DFT results

SrLaScO4 in Cmc21
functional: GGA-PBE
V/N: 15.0 A^3/atom

NaZnP (sodium zinc phosphide) in P4/nmm
functional: GGA-PBE
V/N: 19.1 A^3/atom

N$_{4}$Si$_{2}$SrZn in P$\bar{6}$2c
functional: r²SCAN
V/N: 13.3 A^3/atom

RbNaBe$_{2}$F$_{6}$ (rubidium sodium beryllium fluoride) in Immm
functional: r²SCAN
V/N: 14.4 A^3/atom

Rb2FeScO4 in Pc
functional: r²SCAN+rVV10
V/N: 17.9 A^3/atom

O$_{6}$Tb$_{2}$Te in P312
functional: r²SCAN
V/N: 13.9 A^3/atom

BaFeO$_{10}$Si$_{4}$ in P2$_{1}$2$_{1}$2
functional: r²SCAN+U
V/N: 14.2 A^3/atom
expt.: volume 13.62 Å³/atom (diffraction)

Mn$_{2}$O$_{6}$Te in P2$_{1}$2$_{1}$2
functional: r²SCAN+U
V/N: 10.9 A^3/atom